Calculated properties

VCo3Al2 (P4/mmm) (-1.2% uniaxial strain along [001]) was studied in LDA (VWN), where its density of states within about 0.2 eV of the Fermi level equals 1.008 states/eV per atom, its spin polarisation near the Fermi level equals 35.82 % and its largest spin moment on one atom equals 0.489 μB.
γ′-trinickel aluminide (Pm-3m, cubic) (+3.6% biaxial strain in the (110) plane) was studied in PBEsol, where its volume equals 11.5 Å³/atom.
Within SCAN, AlAu<sub>2</sub>Zr (Fm-3m, cubic) is found to have a density of states within about 0.2 eV of the Fermi level of 0.291 states/eV per atom and a mean Fermi velocity of 7.897 10⁵ m/s.
Within SG4, MgAg2SiTe4 (I-42m) is found to have a volume of 30.3 Å³/atom.
Within LDA, BaIr<sub>2</sub>Sb<sub>2</sub> (I4/mmm, tetragonal) is found to have a formation energy of -0.37 eV/atom.
Cu3Au-type MnPt<sub>3</sub> was studied in PET-OMat-S (machine-learned potential) (remark: without LO-TO splitting), where its highest zone-center phonon frequency equals 196 cm-1.
ordered HgSe<sub>0.25</sub>S<sub>0.75</sub> (P-43m, cubic) was studied in LDA, where its volume equals 25.0 Å³/atom.
vanadyl molybdate (P4/n, tetragonal) was studied in LDA (remark: doubtful: it includes the strain energy of another functional's geometry), where its formation energy equals -2.41 eV/atom.
Within PBEsol, ReNi2 (Cmcm) is found to have a volume of 11.7 Å³/atom.
Within r2SCAN, ZrSnO4 (I-4m2) (+2.4% biaxial strain in the (001) plane, other dimensions held) (remark: without LO-TO splitting) is found to have a highest zone-center phonon frequency of 636 cm-1.
Mg2CdN2 (C2/m) was studied in LDA (remark: doubtful: it includes the strain energy of another functional's geometry), where its formation energy equals -0.44 eV/atom.
Ca2HfZrSbP3 (Pm) (-1% biaxial strain in the (001) plane) was studied in HSE03+SOC, where its density of states within about 0.2 eV of the Fermi level equals 0.126 states/eV per atom, its energy relative to the unstrained cell equals 2.043 meV/atom and its mean in-plane stress, positive in tension equals -1.437 GPa.
Within PBEsol, MgO (Fm-3m) is found to have a volume of 9.4 Å³/atom. As measured, it has a volume of 9.34 Å³/atom (diffraction).
ordered InP<sub>0.5</sub>As<sub>0.5</sub> (Pmc2<sub>1</sub>, orthorhombic) was studied in r2SCAN (remark: doubtful), where its static dielectric constant equals 13.4.
Within PBEsol, Mg<sub>4</sub>S<sub>3</sub>Se<sub>2</sub>Zn (R3m, rhombohedral) (+1% biaxial strain in the (0001) plane, other dimensions held) is found to have a computed smallest direct gap of 2.060 eV.
Within SOGGA, TaZr<sub>2</sub> (P6/mmm, hexagonal) is found to have an elastic Debye temperature of 247.7 K.
CdCl<sub>2</sub>F<sub>2</sub>Rb<sub>2</sub> (I4/mmm, tetragonal) (at 3 GPa) was studied in AM05, where its lowest optical phonon at the zone centre (negative if imaginary) equals 54.99 cm⁻¹.
strontium aluminum niobate (Fm-3m, cubic) (-0.8% uniaxial strain along [110]) was studied in PBEsol, where its static dielectric constant equals 27.6. When unstrained Sr2AlNbO6 (Fm-3m) is measured, the static permittivity is 31 (ceramic, microwave frequency).
CdMgPd<sub>4</sub>Pt<sub>4</sub> (C2/m, monoclinic) was studied in PBEsol (remark: doubtful: it relaxed to a cell whose proportions differ from the given one's by over 8%), where its transverse speed of sound in a polycrystal equals 2.137 km/s and its elastic Debye temperature equals 288.8 K.
cubic cesium potassium antimonide was studied in r2SCAN, where its Poisson's ratio (Hill average) equals 0.229, its longitudinal speed of sound in a polycrystal equals 2.840 km/s, its transverse speed of sound in a polycrystal equals 1.684 km/s and its elastic Debye temperature equals 161.8 K.
ScAgCuCd (F-43m) (on the lattice of ScAgCuIn) was studied in HSE06, where its computed band gap equals 0.00 eV.
Within PET-OMat-S (machine-learned potential), wurtzite AlAs (P63mc) (-2.4% uniaxial strain along [0001]) is found to have an energy relative to the unstrained cell of 5.581 meV/atom and a uniaxial stress, positive in tension of -3.131 GPa.
Within PBEsol, Cu<sub>7</sub>Ir (Fm-3m, cubic) (remark: without LO-TO splitting) is found to have a highest zone-center phonon frequency of 271 cm-1.
Within EAM (force field), AuPt<sub>4</sub> (R-3m, rhombohedral) is found to have a lowest optical phonon at the zone centre (negative if imaginary) of 33.69 cm⁻¹.